With r²SCAN+U, we obtain for Ba3VO3(BO3) (P-1) a largest atomic moment of 1.31 μB, a magnetisation of 0.00 T and a lead of parallel spins over the best other order of -228.6 meV per magnetic atom.

Calculations on BiCrO3 (bismuth chromite) (#227) with r²SCAN+U yield a largest atomic moment of 2.04 μB, a magnetisation of 0.42 T, a size of the spin polarisation at Fermi level of 81 % and a lead of parallel spins over the best other order of 105 meV per magnetic atom. In experiments on BiCrO3 (C2/c), the saturation moment per atom is 0.01 μB (in a saturating field, approximate weak net moment of antiferromagnet, below 120 K). In experiments on BiCrO3 (monoclinic distorted perovskite, C2/c), the ordered moment is 2.55 μB (powder, for Cr, neutron diffraction).

Calculations on Co2Pt2Zn (#139) with r²SCAN yield a largest atomic moment of 2.13 μB, a magnetisation of 0.00 T, a size of the spin polarisation at Fermi level of 0.0 % and a lead of parallel spins over the best other order of -7 meV per magnetic atom.

With GGA-PBE, we obtain for Mn2FeF6 (P-31m) a largest atomic moment of 4.17 μB, a magnetisation of 0.61 T and a lead of parallel spins over the best other order of -68 meV per magnetic atom.

Calculations on Fe2S3 (iron sesquisulfide) (#167) with r²SCAN yield a largest atomic moment of 3.42 μB, a magnetisation of 0.00 T and a lead of parallel spins over the best other order of -225 meV per magnetic atom.

Calculations on Ti3Mn (#223) with GGA-PBEsol yield a largest atomic moment of 1.73 μB, a magnetisation of 0.00 T, a size of the spin polarisation at Fermi level of 0.0 % and a lead of parallel spins over the best other order of -16 meV per magnetic atom.

Calculations on V4Co4Ge5 (#215) with r²SCAN yield a largest atomic moment of 0.78 μB, a magnetisation of 0.13 T and a size of the spin polarisation at Fermi level of 62 %.

With r²SCAN+U, we obtain for Mn4Pd9O26 (Pnnm) a largest atomic moment of 2.55 μB, a magnetisation of 0.00 T and a lead of parallel spins over the best other order of -2 meV per magnetic atom.

With r²SCAN, we obtain for CoIr2Pd2 (#166) a largest atomic moment of 2.22 μB, a magnetisation of 0.00 T, a size of the spin polarisation at Fermi level of 0.0 % and a lead of parallel spins over the best other order of -77 meV per magnetic atom.

Calculations on CuSi2O5 (#44) with r²SCAN+rVV10 yield a largest atomic moment of 0.69 μB, a magnetisation of 0.00 T and a lead of parallel spins over the best other order of -3 meV per magnetic atom.

Calculations on Ca4FeO5 (#12) with r²SCAN+U (remark: the magnetic order is undecided) yield a largest atomic moment of 3.55 μB, a magnetisation of 0.36 T and a lead of parallel spins over the best other order of 0.0 meV per magnetic atom.

Calculations on GdAlO3 (gadolinium orthoaluminate) (#74) with GGA-PBE yield a largest atomic moment of 6.80 μB, a magnetisation of 0.00 T and a lead of parallel spins over the best other order of -3.4 meV per magnetic atom. When GdAlO3 (Pnma) is measured, the ordered moment is 6.1 μB (for Gd, below 0.83 of the Néel temperature, neutron diffraction).

Calculations on Mg4Ni2U2O11 (P4/mmm) with r²SCAN+U yield a largest atomic moment of 1.67 μB, a magnetisation of 0.00 T and a lead of parallel spins over the best other order of -42 meV per magnetic atom.

Calculations on EuMo2Si2C (P4/mmm) with r²SCAN yield a largest atomic moment of 6.57 μB, a magnetisation of 0.79 T, a size of the spin polarisation at Fermi level of 9 % and a lead of parallel spins over the best other order of 2 meV per magnetic atom.

With GGA-PBE, we obtain for LiVF3 (#161) a largest atomic moment of 2.25 μB, a magnetisation of 0.62 T and a lead of parallel spins over the best other order of 2.5 meV per magnetic atom.

Calculations on FeVF6 (#74) with r²SCAN+U yield a largest atomic moment of 4.08 μB, a magnetisation of 0.00 T and a lead of parallel spins over the best other order of -39 meV per magnetic atom.

Calculations on LiNiRuO4 (C2) with r²SCAN+U yield a largest atomic moment of 1.57 μB, a magnetisation of 0.00 T and a lead of parallel spins over the best other order of -80.3 meV per magnetic atom.

With r²SCAN, we obtain for Mn2CoSb (#63) a largest atomic moment of 3.48 μB and a magnetisation of 1.70 T. Measurements on Mn2CoSb (F-43m) find a saturation moment per atom of 0.98 μB (polycrystal, 5 K, SQUID).

Calculations on Sr2CrOsO6 (#124) with r²SCANh yield a largest atomic moment of 2.32 μB, a magnetisation of 0.00 T and a lead of parallel spins over the best other order of -224 meV per magnetic atom. Experiment gives Sr2CrOsO6 (R-3) an ordered moment of 2.03 μB (for Cr, 2 K, neutron powder diffraction) and a saturation moment per atom of 0.022 μB (polycrystal, 4.5 K, vibrating-sample magnetometry up to 35 T).

Calculations on TaFe3B2 (#191) with GGA-PBE yield a largest atomic moment of 0.32 μB, a magnetisation of 0.17 T, a size of the spin polarisation at Fermi level of 48 % and a lead of parallel spins over the best other order of 8 meV per magnetic atom.

Calculations on WMn2Co4Si (#123) with r²SCAN yield a largest atomic moment of 3.36 μB, a magnetisation of 1.45 T, a size of the spin polarisation at Fermi level of 88 % and a lead of parallel spins over the best other order of 129 meV per magnetic atom.

Calculations on Ba2La2Cu2Ti2O11 (P4/mmm) with r²SCAN yield a largest atomic moment of 0.50 μB and a magnetisation of 0.00 T.

Calculations on Tl3CrMoCl9 (#160) with r²SCAN yield a largest atomic moment of 2.62 μB, a magnetisation of 0.00 T and a lead of parallel spins over the best other order of -26 meV per magnetic atom.

Calculations on UMgOs2 (#225) with GGA-PBE yield a largest atomic moment of 0.86 μB, a magnetisation of 0.14 T, a size of the spin polarisation at Fermi level of 63 % and a lead of parallel spins over the best other order of 15 meV per magnetic atom.

With r²SCAN, we obtain for Sr4Ni2Ti2O11 (P4/mmm) a largest atomic moment of 0.25 μB, a magnetisation of 0.02 T, a size of the spin polarisation at Fermi level of 91 % and a lead of parallel spins over the best other order of -11 meV per magnetic atom.

With r²SCAN+U, we obtain for Ba2FeAl3O8 (#143) (remark: the magnetic order is undecided) a largest atomic moment of 3.75 μB, a magnetisation of 0.27 T and a lead of parallel spins over the best other order of 0.0 meV per magnetic atom.

Calculations on BaNi3P (I4mm) with r²SCAN+rVV10 (remark: the magnetic order is undecided) yield a largest atomic moment of 0.22 μB, a magnetisation of 0.07 T, a size of the spin polarisation at Fermi level of 11 % and a lead of parallel spins over the best other order of 2 meV per magnetic atom.

Calculations on ScZrVF9 (#10) with r²SCAN+U (remark: the magnetic order is undecided) yield a largest atomic moment of 2.14 μB, a magnetisation of 0.16 T, a size of the spin polarisation at Fermi level of 100 % and a lead of parallel spins over the best other order of 0.0 meV per magnetic atom.

With r²SCAN, we obtain for CaVHO2 (C2/c) a largest atomic moment of 1.21 μB, a magnetisation of 0.00 T and a lead of parallel spins over the best other order of -135.8 meV per magnetic atom.

Calculations on La2NiVO6 (#14) with r²SCAN+U yield a largest atomic moment of 1.68 μB, a magnetisation of 0.00 T and a lead of parallel spins over the best other order of -1.2 meV per magnetic atom.

Calculations on AgCoCl4 (#10) with r²SCAN+U yield a largest atomic moment of 2.68 μB, a magnetisation of 0.00 T and a lead of parallel spins over the best other order of -9 meV per magnetic atom.

Calculations on Zr2Fe3Ga (#166) with GGA-PBE yield a largest atomic moment of 1.66 μB, a magnetisation of 0.49 T, a size of the spin polarisation at Fermi level of 13 % and a lead of parallel spins over the best other order of 15 meV per magnetic atom.